First-principles data

In the lab, NbRh (P4/mmm) shows a volume of 15.38 Å³/atom (diffraction). Calculations on intermetallic NbRh (Cmmm, no. 65) with SOGGA yield a volume of 15.3 A^3/atom.
With rVV10, we obtain for C6H12N3OP (R3m, no. 160) a direction-averaged hole mass mh (harmonic mean) of 2.010 m_0.
Calculations on BaHfSb2O8 (C2/m, no. 12) with DFT-LDA yield an electron effective mass of 0.45 m_0.
With DFT (r2SCAN), we obtain for intermetallic UPt2In (I4/mmm, no. 139) a formation energy of -0.77 eV atom⁻¹.
Calculations on In4B2N4AsP (Cm, no. 8) with mBEEF (remark: doubtful: it includes the strain energy of another functional's geometry) yield a formation energy of -0.12 eV atom⁻¹.
With hybrid DFT (HSE06), we obtain for AlGaTa2O8 (Cm) a volume of 12.1 A^3/atom.
With HISS, we obtain for intermetallic MnAu5 (Cmmm, no. 65) a volume of 17.4 A^3/atom.
With PET-OMat-S (machine-learned potential), we obtain for strontium lithium yttrium sulfide (SrLi2Y3S6) (C2/m, no. 12) a G_VRH of 32.83 GPa, an E_VRH of 82.18 GPa, a Hill-averaged Poisson ratio of 0.252, a longitudinal wave velocity of the polycrystalline aggregate of 5.297 km/s, a S-wave velocity of the polycrystalline material of 3.052 km/s and a Debye temperature derived from elastic moduli of 360.0 K.
Calculations on SrPb5Te6 (C2/m) with LAK yield a calculated lowest direct bandgap of 1.563 eV.
With DFT (PBEsol), we obtain for Zn5HgSe3Te3 (P3m1, no. 156) a volume of 26.2 A^3/atom.
With DFT (r2SCAN), we obtain for V2Re2C3 (C2/m) an average Re-site bond length (4 nearest neighbors) of 2.121 Å.
Calculations on Sn4SSe2Te (P4/mmm, no. 123) with DFT (r2SCAN) yield a lowest zone-center optical phonon frequency (negative if imaginary) of -107.8 cm-1.
Calculations on barium calcium oxide (BaCaO2) (P4/nmm, no. 129) with PET-OMat-S (machine-learned potential) (remark: without LO-TO splitting) yield a highest-frequency Γ mode without LO–TO splitting of 461 cm-1.
Calculations on Y2Ag5Si2 (P4/mmm) (on the lattice of Y2Pd5Si2) with hybrid DFT (HSE06) yield an electronic density of states near the Fermi level (within about 0.2 eV) of 0.405 states/eV per atom.
With DFT (r2SCAN), we obtain for intermetallic Ta2W4Mo (R-3m, no. 166) a formation energy of -0.12 eV atom⁻¹.
With DFT (PBEsol), we obtain for intermetallic ZrRuIr2 (P4/mmm, no. 123) a bulk modulus B of 283 GPa.
With DD-r2SCANH, we obtain for C10H10O4Te2 (P-1, no. 2) (at 0.5 GPa) a calculated band gap Eg of 4.42 eV.
Experimentally, unstrained MnAl (τ, P4/mmm) has an ordered moment of 1.94 μB (for Mn). Calculations on intermetallic MnAl (Pm-3m, no. 221) (+2.4% biaxial strain in the (001) plane, other dimensions held) with PBEsol+SOC yield an electronic density of states near the Fermi level (within about 0.2 eV) of 1.063 states/eV per atom, a largest on-site spin moment of 1.894 Bohr magnetons and a largest single-atom μ_orb (magnitude) of 0.037 Bohr magnetons.
When unstrained MnO (NaCl type, rhombohedrally distorted, R-3m) is measured, the ordered moment is 4.7 μB (for Mn). Calculations on MnO (R-3m) (-2.4% biaxial strain in the (0001) plane) with DFT (r2SCAN) yield an ω_max(Γ) of the simulation cell of 498.8 cm-1, a largest on-site spin moment of 4.433 Bohr magnetons, a strain-induced change in total energy of 11.50 meV per atom and a direction-averaged in-plane stress σip (positive for tension) of -7.682 GPa.
Calculations on copper iron aluminum oxide (Cu2FeAlO4) (P-3m1, no. 164) with hybrid DFT (HSE06) (remark: doubtful: the run may have ended in a false, metastable or unconverged electronic or spin state) yield a calculated band gap Eg of 2.82 eV.
As measured, VPt (P4/mmm) at ambient pressure has a volume of 14.08 Å³/atom (diffraction). Calculations on B19 VPt (Pmma) (at 10 GPa) with PET-OMAD-S (machine-learned potential) yield a volume of 13.3 A^3/atom.
Calculations on N (C2/c, no. 15) with BEEF-vdW yield a volume of 21.6 A^3/atom.
Calculations on C16H4Br4N4 (P-1, no. 2) (+2.4% biaxial strain in the (100) plane) with vdW-DF2 yield an electron effective mass of 3.37 m_0.
Calculations on MoWCo4Ni2 (Cmmm) (+1.2% biaxial strain in the (010) plane) with BLYP yield an electronic density of states near the Fermi level (within about 0.2 eV) of 1.169 states/eV per atom.